Co [P4_132] / r2SCAN / volume 11 Å³ per atom [expt.: Co (Fm-3m): volume = 11.17 Å³/atom (diffraction)]
Mn2PdTe6 [P-31m] / r2SCAN+rVV10 / volume 26 Å³ per atom
C14H20N2O3 [C2] / r2SCAN+rVV10 / volume 8 Å³ per atom
Ca2Cl6Mg [C2/m] / r2SCAN+rVV10 / volume 26 Å³ per atom
HfNa4Pu3S8 [R-3m] / r2SCAN / volume 23 Å³ per atom
Mg2Ge [P4/nmm] / r2SCAN / volume 20 Å³ per atom
O4PdPu [P2_1/c] / r2SCAN+U / volume 13 Å³ per atom
BaLa5P6 [C2/m] / r2SCAN+rVV10 / volume 29 Å³ per atom
AgIn3IrPtY3 [P-6] / r2SCAN / volume 22 Å³ per atom
HgI6In2Na2 [P-1] / r2SCAN+rVV10 / volume 45 Å³ per atom
Ag2AuS4Si [I-42m] / r2SCAN / volume 22 Å³ per atom
beta-Mg3Sb2 / r2SCAN+rVV10 / volume 29 Å³ per atom [expt.: Mg3Sb2 (P-3m1): volume = 26.18 Å³/atom (diffraction)]
Ba2RhH5 [I4mm] / r2SCAN / volume 16 Å³ per atom
AuRbSe [Cmcm] / r2SCAN+rVV10 / volume 31 Å³ per atom [expt.: volume = 31.76 Å³/atom (diffraction)]
Na3HfV2Se6 [C2/m] / r2SCAN / volume 22 Å³ per atom
Cu4LaMg [F-43m] / r2SCAN / volume 16 Å³ per atom
C12H8Cl2CoN4 [Fdd2] / r2SCAN+rVV10 / volume 11 Å³ per atom
Na4U3ZrN8 [R-3m] / r2SCAN / volume 14 Å³ per atom
CoMnP2Sc [I-4m2] / r2SCAN / volume 13 Å³ per atom
AcCl5LiRb [C2/c] / r2SCAN+rVV10 / volume 33 Å³ per atom
CdH12Hg7 [P-1] / r2SCAN / volume 18 Å³ per atom
RhPd2Sn4 [R-3m] / r2SCAN / volume 21 Å³ per atom
BaNiSi [Cmce] / r2SCAN / volume 24 Å³ per atom
AlPt9Ti2 [P4/mmm] / r2SCAN / volume 15 Å³ per atom
V2PdC [R-3m] / r2SCAN / volume 12 Å³ per atom
BiPd2Sn [Pmmn] / r2SCAN / volume 21 Å³ per atom
ClF4Pu2 [R-3m] / r2SCAN / volume 16 Å³ per atom
Ba2Ga5Pd [Cmcm] / r2SCAN / volume 24 Å³ per atom
HLi2O9P3 [P1] / r2SCAN / volume 10 Å³ per atom
AsTe [P-1] / r2SCAN+rVV10 / volume 31 Å³ per atom
Co3Si5Y2 [C2/c] / r2SCAN / volume 15 Å³ per atom
Br5KMn [P-1] / r2SCAN+U+rVV10 / volume 30 Å³ per atom